Crystal, Symmetry, Case, Method, Remark, Result, measured
Y2Pt4Al3Ge (yttrium platinum aluminum germanide), P-4m2, "neutral Pt vacancy (VPt) (site 1 of 3), 30-atom simulation cell", r2SCAN, -, average DOS within approximately ±0.4 eV of the Fermi level 0.437 states/eV per atom, -
Nb2Mn3Al, P63/mmc, -, SevenNet-0 (machine-learned potential), -, enthalpy of formation -0.3 eV/atom, -
GeCu2O4, C2/c, "Ti at the Ge position (TiGe), substitution level 1/4", HSE06, -, calculated maximum gap around the Fermi energy 3.213 eV; calculated E_LUMO − E_HOMO 3.213 eV; total magnetic moment per cell 0.000 μB; largest local magnetic moment (spin contribution) 0.759 μB, -
RbBeF3 (rubidium beryllium fluoride), P212121, "(001) facet, film 12.5 angstroms in thickness", HSE06, -, electron affinity χ 0.5 eV, -
Y4InSe3 (yttrium indium selenide), I4/mmm, -, r2SCAN, -, average DOS within approximately ±0.4 eV of the Fermi level 0.279 states/eV per atom, -
Sc3MoN4 (scandium molybdenum nitride), P2/c, "(010) facet, film 12.4 angstroms in thickness", PBEsol, -, surface energy 2.6 J m-2, -
ScBiTe3 (scandium bismuth telluride), R3m, -, HSE06+D3, -, volume per atom 32 Å3/atom, -
RbNa2H3 (rubidium sodium hydride), Immm, "neutral interstitial Li atom (Li_i), 30-atom simulation cell", PBEsol, -, calculated maximum gap around the Fermi energy 2.826 eV; calculated E_LUMO − E_HOMO 0.000 eV, -
vacancy-ordered double perovskite Rb2ZrCl6, -, "(111) facet, film 17.5 angstroms in thickness", r²SCAN+rVV10, -, calculated smallest direct gap 4.014 eV, -
Ni3ZnSi2 (nickel zinc silicide), P6/mmm, "Al at the Ni position (AlNi), substitution level 1/18", HSE06, doubtful: it includes the strain energy of another functional's geometry, substitutional energy 0.6 eV, -
NdRhSi3, I4mm, -, LDA+U+SOC, -, average DOS within approximately ±0.4 eV of the Fermi level 0.316 states/eV per atom; largest local magnetic moment (spin contribution) 2.819 μB; maximum magnitude of the site-projected orbital moment 3.378 μB, -
La3Pt2NiZnSn2, Amm2, "(010) facet, film 12.9 angstroms in thickness", HSE06, -, calculated band gap Eg 0.0 eV, -
intermetallic AuAg4Al, Cmmm, -, r2SCAN, -, enthalpy of formation -0.1 eV/atom, -
intermetallic Ti5VRh6, Immm, -, PET-OMAD-S (machine-learned potential), -, volume per atom 14 Å3/atom, -
M'-type LuTaO4, -, "Cd at the Lu position (CdLu), substitution level 1/4", r2SCAN, -, substitutional energy 8.9 eV, -
intermetallic NbVW2, F-43m, "Fe at the W position (Fe_W) (next to 4 V and 4 W), x_Fe = 12.5%", HSE12, -, average DOS within approximately ±0.4 eV of the Fermi level 0.508 states/eV per atom, -
VNi2Zn, P4/mmm, "Cd substituting for Zn, 1 in 8", r2SCAN, -, substitutional energy 1.1 eV, -
AgC4NH3I, P-1, "neutral C vacancy (VC) (site 4 of 4), 60-atom supercell, elemental reference states", LDA, doubtful: it includes the strain energy of another functional's geometry, E_f 3.1 eV, -
intermetallic Ag4Cu3, C2/m, "(110) facet, film 10.9 angstroms in thickness", r²SCAN+SOC, -, E_vac − EF 4.3 eV, -
intermetallic Fe3Al4, I4/mmm, "(100) facet, film 4.5 angstroms in thickness", PBEsol, -, net magnetic moment μ 0.9 μ_B/atom, -
intermetallic Fe4ZnGa, C2/m, "(100) facet, film 10.5 angstroms in thickness", HSE06, -, E_vac − EF 3.7 eV, -
SrH4N2, I41/amd, -, HSE06, -, a-axis lattice constant 5.477 angstrom; unit cell dimension c 11.12 angstrom; mass per unit volume 2.384 g/cm3; avg. NN distance rNN 1.249 angstrom; shortest interatomic distance 1.021 angstrom, "a = 5.451, c = 10.91 Å (diffraction), density 2.45 g/cm³ (anatase type, pycnometry)"
SrRuFeO6, P312, -, r2SCAN, doubtful: the gap is so narrow that the bands may be inverted, hole effective mass (harmonic mean over directions) 3.164 m₀, -
InAl4P4As, R3m, "(11-20) facet, film 5.9 angstroms in thickness", PBEsol, -, valence band maximum below the vacuum level 5.5 eV, -